Formula, Symmetry, System, experiment, Functional, Remark, Result
ordered Ga₀.₂₅Al₀.₇₅N, No. 115, -, "Ga0.25Al0.75N (alloy, wurtzite, P63mc): band gap 5.25 eV (film, 300 K, deep-UV photoluminescence)", PBE0@PBE, -, calculated smallest direct gap 5.244 eV
LaZn, Pm-3m, -, volume 26.37 Å³/atom (diffraction), r²SCAN, -, mean atomic volume 26.4 Å³ per atom
alpha-aluminium trifluoride, No. 167, -, "a = 4.931, c = 12.446 Å (diffraction), density 3.1 g/cm³ (trigonal)", GGA-PBEsol, -, a 4.946 Å; unit-cell parameter c 12.51 Å; ρ 3.157 g cm⁻³; average nearest-neighbour interatomic distance 1.808 Å; shortest Al nearest-neighbour distance 1.808 Å; largest Al–ligand distance in the first coordination shell 1.808 Å
ordered AlP₀.₅As₀.₅, No. 122, -, -, PET-OMAD-S (machine-learned potential), -, ΔHf -0.50 eV per atom
intermetallic VFe₂In, No. 225, in the VFe₂Al lattice, -, r²SCAN, -, largest on-site spin moment 0.000 μB
wurtzite zinc monosulfide, -, at 16 gigapascals, "ZnS (α, wurtzite, P63mc) at ambient pressure: electron mobility 165 cm²/(V s) (in the basal plane)", PBEsol on HSE06 bands with spin–orbit coupling, doubtful, μe in the basal plane at room temperature 288.1 cm²/Vs
zirconium tantalum tungsten nitride (Zr₂TaWN₂), No. 99, -, -, r²SCAN, -, ρ 10.77 g cm⁻³; average nearest-neighbour interatomic distance 2.242 Å; a 3.024 Å; unit-cell parameter c 9.697 Å; first-shell ⟨d⟩ at the Zr site 2.402 Å
c-boron monoarsenide, -, under biaxial strain of +3% in the (001) plane, -, GLLB-SC, -, electron effective mass m* 0.30 m0
zincblende boron monophosphide, -, at 8 gigapascals, -, GGA-PBE, -, direction-averaged hole mass mh (harmonic mean) 0.282 m0
intermetallic RhNiAl₂, No. 123, -, -, WC, doubtful: it includes the strain energy of another functional's geometry, ΔHf -0.86 eV per atom
diamond cubic elemental silicon, -, -, "longitudinal speed of sound 8.43 km/s (approximate, anisotropic), transverse speed of sound 5845 m/s (diamond, 298 K), Debye temperature 640 K (diamond, 300 K)", GGA-PBEsol, -, vL (polycrystal) 8.695 km s⁻¹; shear sound speed (polycrystalline) 5.145 km s⁻¹; elastic Debye temperature θD 624.7 K
platinum aluminum phosphide (Pt₅AlP), No. 123, in the Pt₅InP lattice, -, GGA-PBEsol, -, average nearest-neighbour interatomic distance 2.561 Å; avg. NN distance at the Al site (12 neighbors) 2.807 Å
gamma-TiAl, P4/mmm, at 2 GPa, -, EAM (force field), -, minimum optical phonon frequency ω_min at the Γ point (imaginary modes negative) 282.8 cm^-1
ordered Ba₀.₇₅Sr₀.₂₅O, No. 221, -, -, GGA-PBE, doubtful: it includes the strain energy of another functional's geometry, mixing energy relative to SrO and BaO in the Fm-3m structure 30.87 meV atom⁻¹
NiSi₃P₄, No. 121, under biaxial strain of -4.5% in the (001) plane, unstrained NiSi3P4 (I-42m): volume 17.22 Å³/atom (diffraction), GGA-PBEsol, -, mean atomic volume 16.4 Å³ per atom
rocksalt zirconium(IV) carbide, -, -, -, PBEsol+SOC, -, calculated energy gap 0.00 eV
antifluorite disodium selenide, No. 225, -, volume 26.31 Å³/atom (diffraction), LDA, -, mean atomic volume 24.4 Å³ per atom
ordered Sc₀.₅Ga₀.₅N, No. 166, -, -, LDA, -, G_VRH 133.7 GPa; Young's modulus (Voigt–Reuss–Hill average) 339.4 GPa; elastic tensor component C11 478.7 GPa; elastic tensor component C12 148.9 GPa; elastic tensor component C13 124.9 GPa
Cs3KBr4, Pm-3m, -, -, GGA-PBE, -, electron effective mass m* 0.41 m0
YAlN2, P3m1, -2% biaxial strain in the (0001) plane, -, GGA-PBEsol, -, vL (polycrystal) 6.751 km s⁻¹; shear sound speed (polycrystalline) 2.930 km s⁻¹; elastic Debye temperature θD 410.7 K
TiAl3-type TaGa₃, -, -, -, GGA-PBEsol, without LO-TO splitting, ω_max(Γ) 227 cm^-1
potassium orthomolybdate, No. 227, -, -, GGA-PBEsol, -, calculated smallest direct gap 4.616 eV
ordered Sc₀.₂₅In₀.₇₅N, No. 221, -, -, PET-OMAD-S (machine-learned potential), -, G_VRH 107.9 GPa; Young's modulus (Voigt–Reuss–Hill average) 270.5 GPa; Γ-point frequency of the computational cell's topmost phonon branch 506.0 cm^-1; mixing energy relative to ScN and InN in the Fm-3m structure 56.27 meV atom⁻¹; Voigt-Reuss-Hill Poisson ratio ν_VRH 0.254; vL (polycrystal) 6.585 km s⁻¹
calcium zinc nitride (Ca₂ZnN₂), No. 139, -, -, GLLB-SC, -, direction-averaged hole mass mh (harmonic mean) 1.233 m0